Simulation summary

CaTaN2 [R-3m], pH: 7 by a Pourbaix diagram (r2SCAN, with tabulated energies of ions and oxides) → Gibbs free energy relative to the stable Pourbaix phases at 1.23 V and pH 7 3.57 eV per atom, fraction of non-O, non-H atoms dissolved or released as gas at pH 7 and 1.23 V 69 %, volume ratio of oxygen-containing solid products to the parent phase at pH 7 and 1.23 V 1.1
Sc4Pt3 [P4/mmm], pH: 7 by a Pourbaix diagram (r2SCAN, with tabulated energies of ions and oxides) → Gibbs free energy relative to the stable Pourbaix phases at 1.23 V and pH 7 4.81 eV per atom, fraction of non-O, non-H atoms dissolved or released as gas at pH 7 and 1.23 V 0.0 %, volume ratio of oxygen-containing solid products to the parent phase at pH 7 and 1.23 V 1.5
K3(NO2)2I [C2/m], pH: 7 by a Pourbaix diagram (r2SCAN, with tabulated energies of ions and oxides) → Gibbs free energy relative to the stable Pourbaix phases at 1.23 V and pH 7 0.53 eV per atom, fraction of non-O, non-H atoms dissolved or released as gas at pH 7 and 1.23 V 100 %, volume ratio of oxygen-containing solid products to the parent phase at pH 7 and 1.23 V 0.0
Al₄AuPd [I4₁/amd], pH: 7 by a Pourbaix diagram (r2SCAN, with tabulated energies of ions and oxides) → Gibbs free energy relative to the stable Pourbaix phases at 1.23 V and pH 7 5.09 eV per atom, fraction of non-O, non-H atoms dissolved or released as gas at pH 7 and 1.23 V 0.0 %, volume ratio of oxygen-containing solid products to the parent phase at pH 7 and 1.23 V 2.0